DFT results

Mg3In2GeO8 (space group Cm, no. 8) by SevenNet-0 (machine-learned potential) => V/N 12.1 A^3/atom
Cu2GaAlO4 (space group Pnnm, no. 58), -4.5% biaxial strain in (001), no Poisson relaxation by DFT-PBEsol (remark: doubtful) => directional harmonic mean hole mass ⟨1/mh*⟩⁻¹ 2.136 m_0
Ga6Te3SeS2, sheet by DFT-PBEsol (remark: doubtful) => ionization potential (IP) 5.33 eV
Pd2Ni3 (space group Immm, no. 71), antiferromagnetic order between adjacent (110) planes by DFT-PBE => maximum local spin moment 0.638 μB, total energy minus that of the run with ferromagnetic starting moments 71.45 meV per Ni atom
Ge3Si (space group P-4m2), +4.5% shear strain between [100] and [001] by DFT-PBEsol => lowest optical-branch frequency at the BZ center (negative for an imaginary mode) 80.61 1/cm
SnO2 (space group P3_221, no. 154) by DFT-PBEsol => V/N 16.6 A^3/atom [experiment: SnO2 (P42/mnm): volume 11.92 Å³/atom (diffraction)]
Ag3NbS4 (space group P-43m, no. 215) by DFT (LDA) => B0 35 GPa
ordered TaGe0.5Sn0.5 (space group P-6m2, no. 187) by DFT-PBEsol => density of states within about 0.2 eV of the Fermi energy 0.962 states/eV per atom
Li2TaNbO6 (space group R3, no. 146), (11-20) biaxial strain, ε = +1.5% by CHGNet 0.3.0 (machine-learned potential) => V/N 11.2 A^3/atom
Cs2MoNaF6 (space group Fm-3m) by DFT-PBE => lowest optical-branch frequency at the BZ center (negative for an imaginary mode) 67.89 1/cm
HfZrMo4N6 (space group C2/m, no. 12), in the unit cell of HfZrTi4N6 by DFT (LDA) => density of states within about 0.4 eV of the Fermi energy 0.510 states/eV per atom
ordered WSe1.75Te0.25 (space group P3m1, no. 156), (0001) biaxial strain, ε = -3% by PBE+D3(BJ) => CBM effective mass 0.40 m_0
Fe3CoNi2 (space group C2/m, no. 12) by SevenNet-0 (machine-learned potential) => lowest optical-branch frequency at the BZ center (negative for an imaginary mode) 68.01 1/cm
ordered Si0.5Ge0.5 (space group Cm, no. 8), at 1 gigapascals by PBEsol0 => calculated Eg (direct) 2.171 eV
InSc3O6 (space group R-3, no. 148) by DFT-PBEsol => enthalpy of formation -3.12 eV/atom
In2AlP2As (space group Imm2, no. 44), -2% [010] uniaxial strain by DFT-PBEsol => directional harmonic mean hole mass ⟨1/mh*⟩⁻¹ 0.183 m_0, strain energy per atom 2.966 meV per atom, uniaxial stress σ (positive in tension) -1.937 GPa
ordered Ti0.5Zr0.5N (space group P4/mmm, no. 123), at 4 gigapascals by DFT-PBEsol => density of states within about 0.2 eV of the Fermi energy 0.393 states/eV per atom, average vF 7.676 10⁵ m/s
LiMg14Ti (space group Amm2, no. 38) by DFT-PBE => net magnetization 0.04 μB/atom
ordered Ge0.25Si0.75 (space group P3m1, no. 156), (0001) biaxial strain, ε = +2.4% by PW91 => lowest optical-branch frequency at the BZ center (negative for an imaginary mode) 85.69 1/cm
MgCoO2 (space group Pmmm), +2% biaxial strain in the (100) plane by rigid-ion Morse (force field) => V/N 9.8 A^3/atom
NiW (space group Pmm2) by DFT-PBEsol => volumetric mass density 15.37 g cm⁻³, nearest-neighbor distance averaged over all atoms 2.541 Å, length of lattice vector a 2.633 Å, unit cell dimension b 3.700 Å, lattice parameter c 8.068 Å, mean distance between the tungsten site and the 12 closest atoms 2.670 Å
MnCoPt2 (space group Pmmm, no. 47), -3.6% [100] uniaxial strain by DFT-PBEsol => net magnetization 0.00 μB/atom
CrNiSe2 (space group P-3m1, no. 164), at 5 gigapascals by DFT-HSE06 => calculated band gap 0.00 eV
tetragonal SrHfO3, (001) biaxial strain, ε = -0.8% by DFT-PBE => V/N 13.7 A^3/atom